| Crystal | Space group | Case | Theory | Remark | Result | experimental value |
|---|---|---|---|---|---|---|
| Cs2CuCl3Br | I4mm | - | DFT-LDA | - | volume 28.1 Å3/atom | - |
| HP1-SiS2 | P21/c | -1.2% uniaxial strain along [001] | r2SCAN+D3(BJ) | - | conduction-band effective mass 0.56 m0 | - |
| Ti2SnZrS8 | P3m1 | - | r2SCAN+rVV10 | - | hole effective mass m_h* harmonically averaged over directions 0.971 m0 | - |
| AgHoO2 (silver holmium oxide) | R-3m | constrained to the NaHoO2 lattice | PBEsol+SOC | - | highest spin moment of any atom 3.691 μB; magnitude of the largest atomic orbital magnetic moment 3.129 μB | - |
| RaBi2O6 (radium bismuth oxide) | P-31m | - | DFT (PBEsol) | doubtful | hole effective mass m_h* harmonically averaged over directions 1.878 m0 | - |
| MgSnSeTe | P63mc | constrained to the CdSnSeTe lattice | r2SCAN+rVV10 | - | calculated band-gap energy 1.05 eV | - |
| β-PbO2 | - | - | DFT-LDA | - | volume 14.3 Å3/atom | volume = 13.88 Å³/atom (diffraction) |
| Y3CoZn2 intermetallic | P4/mmm | - | MACE-MPA-0 (machine-learned potential) | - | bulk modulus B_0 68 GPa | - |
| BaB2F8 | P-3m1 | constrained to the SrB2F8 lattice | HSE06 hybrid DFT | - | calculated minimum vertical band gap 10.60 eV | - |
| NiCo3B2 | Fmm2 | - | r2SCAN meta-GGA | - | electronic density of states near the Fermi level (within about 0.2 eV) 0.673 states/eV per atom; spin polarization ratio near the Fermi energy -61.99 %; highest spin moment of any atom 1.381 μB | - |
| 4H-Ge | P63/mmc | +4.5% shear strain between [0001] and [11-20] | DFT (PBEsol) | - | lowest optical phonon frequency at Γ (imaginary shown as negative) 46.25 cm^-1 | - |
| Rb2SBr4 | I4/mmm | - | HSE06 hybrid DFT | - | calculated band-gap energy 3.13 eV | - |
| delafossite ScCuO2 | R-3m | +4.5% biaxial strain in the (0001) plane, other dimensions held | r2SCAN-L | - | conduction-band effective mass 0.84 m0 | - |
| Fe10SnPb intermetallic | C2/m | - | SevenNet-l3i5 (machine-learned potential) | doubtful: it relaxed to a cell whose proportions differ from the given one's by over 8% | ΔE_f 0.14 eV atom⁻¹ | - |
| BaAu2HfSe4 | I222 | - | r2SCAN meta-GGA | - | bulk modulus B_0 29 GPa | - |
| HfZrTiTe6 (hafnium zirconium titanium telluride) | Cm | [010] axis strained uniaxially by +2% | rev-vdW-DF2 | - | volume 29.1 Å3/atom | - |
| RuGa2 intermetallic | Fddd | - | B3PW91 | - | calculated minimum vertical band gap 1.822 eV | - |
| AgScSiSe4 | I-4 | - | PBE0 | - | volume 26.3 Å3/atom | - |
| TaRh intermetallic | P21/m | - | DFT (PBEsol) | - | bulk modulus B_0 250 GPa | - |
| gadolinium aluminum garnet (Gd3Al5O12) | - | - | HSE06 hybrid DFT | - | calculated band-gap energy 5.78 eV | optical gap = 5.87 eV (garnet, UV/vis absorption) |
| CaCoS2O8 | C2/m | [100] axis strained uniaxially by +0.5% | MACE-MPA-0 (machine-learned potential) | - | energy difference ΔE with respect to the unstrained lattice 0.073 meV atom⁻¹; uniaxial tensile stress (negative in compression) 0.366 GPa | - |
| ordered Ba0.75Ca0.25S | P4/mmm | constrained to the Ba3CaSe4 lattice | PET-OMat-S (machine-learned potential) | - | bulk modulus B_0 25 GPa | - |
| SiGeO4 | I-4 | - | GW (G0W0 from HSE06) | - | absorption edge at α = 10 μm⁻¹ 9.755 eV; reflectance at 589 nm 3.404 %; n at 589 nm 1.452; 589 nm extinction coefficient 0.000; n at 193 nm 1.528; 193 nm extinction coefficient 0.000 | - |
| YZrSbO6 | P312 | - | rSCAN | - | calculated band-gap energy 3.94 eV | - |
| Lu2ZnNi2 intermetallic | Immm | [100] axis strained uniaxially by -3% | HISS | - | calculated band-gap energy 0.00 eV | - |
| Ta4Pt5Pd | P4/mmm | - | PBEsol+DMFT | - | highest long-lived on-site d-electron moment in the paramagnetic (PM) phase 0.051 μB; highest instantaneous on-site magnetic moment of the d electrons 0.743 μB; quasiparticle mass enhancement 1.015 | - |
| Sn3InN2 | P63/mmc | at 16 GPa | BEEF-vdW | - | electronic density of states near the Fermi level (within about 0.4 eV) 0.260 states/eV per atom | - |
| PbTe2 (lead telluride) | Pa-3 | - | PET-OMat-S (machine-learned potential) | - | v_L (polycrystal) 2.400 km s⁻¹; transverse acoustic velocity v_T in polycrystalline form 0.962 km s⁻¹; elastic Debye temperature θ_D 95.36 K | - |
| Li2ZnGeSe4 | Pmn21 | - | PET-OMAD-S (machine-learned potential) | - | lowest optical phonon frequency at Γ (imaginary shown as negative) 47.17 cm^-1 | - |
| CdHgS2 | Pna21 | - | HSE06 hybrid DFT | - | conduction-band effective mass 0.12 m0 | - |
| Ga6AsP5 | C222 | +1.6% uniaxial deformation along [010], cell otherwise fixed | r2SCAN meta-GGA | - | energy difference ΔE with respect to the unstrained lattice 2.137 meV atom⁻¹; uniaxial tensile stress (negative in compression) 2.169 GPa | - |
| Co7Pt intermetallic | Fmm2 | - | LAK | - | total magnetic moment per atom 1.65 μ_B/atom | - |